Calculated properties

Q: What does PET-OMAD-S+D3(BJ) (machine-learned potential) give for InGa7Se6S2 (space group P3m1) (at 0.5 GPa)?
A: The lowest optical phonon at the zone centre (negative if imaginary) is 17.48 cm⁻¹.

Experiment gives O2Sn (P42/mnm) a volume of 11.92 Å³/atom (diffraction).
Task: estimate the PET-OMat-S (machine-learned potential) result for tetragonal O₂Sn (space group P4₂/nmc).
Answer: volume 11.9 Å³/atom

Task: estimate the LDA result for rhombohedral GeI₆Na₂Sn (space group R3).
Answer: hole mass (harmonic mean over directions) 0.207 m_e

Task: estimate the GAM result for tetragonal CdHg₂Te₄Zn (space group P4̄m2) (+2% biaxial strain parallel to (110)) (remark: doubtful: differences from other cells or methods may come from unequal k-meshes, smearings or other settings).
Answer: lowest optical phonon at the zone centre (negative if imaginary) 21.25 cm⁻¹